Simulation summary

Crystal	Symmetry	System	Method	Lattice thermal conductivity κL in the c direction at 300 K from the phonon BTE with the r2SCAN functional [W/(m·K)]	experimental value
Mg4Nb2WO12	R-3	temperature: 300	r²SCAN	5.71	-
BaGe₂Te₅	I-42d	temperature: 300	r2SCAN+rVV10	0.18	-
ReAlSi	I4mm	temperature: 300	r2SCAN+rVV10	23.95	-
chalcopyrite ZnGeAs2	I-42d	temperature: 300	r2SCAN+rVV10	21.20	thermal conductivity 0.11 W/(cm K) (300 K)
PdPt₄S₅	P4₂/m	temperature: 300	r²SCAN	42.37	-
Be₄GeTe₅	P3m1	temperature: 300	r2SCAN+rVV10	2.35	-
ScSiSe₃	R-3	temperature: 300	r2SCAN+rVV10	1.64	-
Rb₂Pb₂O₃	I2₁3	temperature: 300	r²SCAN	1.07	-
Sc₂TeS₂	Immm	temperature: 300	r2SCAN+rVV10	4.56	-
AlGe2AsO8	Immm	temperature: 300, grain: 20	r²SCAN	39.42	-
CsDySb2Te5	Pnma	temperature: 300	r2SCAN+rVV10	0.33	-
Rb₄KTlCd₂Ga₂Se₈	P2₁	temperature: 300	r²SCAN	0.32	-
ZnGa₂GeN₄	Pmn2₁	temperature: 300, grain: 20	r²SCAN	93.85	-
Sr₃Mg₃Pt₅TiO₁₈	C2	temperature: 300	r²SCAN	2.80	-
Se₂S	P2₁/c	temperature: 300	r2SCAN+rVV10	0.60	-
Tl3AsSe3	P213	temperature: 300	r2SCAN+rVV10	0.30	Tl3AsSe3 (R3m): thermal conductivity 0.35 W/(m K) (295 K)